Crystal & Space group & lab value & Theory & Result \\
\hline
triclinic oxonium hydrogen sulfate & P-1 & (H3O)HSO4 (P21/c): volume 9.63 Å³/atom (160 K, diffraction) & DFT (r2SCAN) & volume 9.8 Å³/atom \\
triclinic CuNbBr$_6$ & P1 & - & r²SCAN+D4 & volume 29.2 Å³/atom \\
tetragonal Ni$_2$CuZn & I4/mmm & - & r²SCAN+rVV10 & bulk modulus 190 GPa \\
hexagonal Fe$_2$ZnN & P6$_3$/mmc & - & DFT (PBE) & theoretical band gap 0.00 eV \\
hexagonal YCo$_4$Ni & P-6m2 & - & DFT (r2SCAN) & net moment 1.12 μB/atom \\
hexagonal Ca$_5$Ir$_9$B$_2$Sb$_2$ & P-6m2 & - & DFT (r2SCAN) & volume 17.1 Å³/atom \\
T2-MgAl$_2$C$_2$ & - & - & diffusion Monte Carlo on cohesion (with LDA's fixed nodes, against r²SCAN+rVV10) & correction by diffusion Monte Carlo to the cohesive energy -0.21 eV per atom \\
cubic Ni$_3$Al$_3$Si$_4$ & Im-3m & - & DFT (PBE) & density 4.48 g/cm³; energy above competing phases 39 meV/atom; cohesive energy 4.65 eV/atom; states at Fermi level 0.22 per eV per atom \\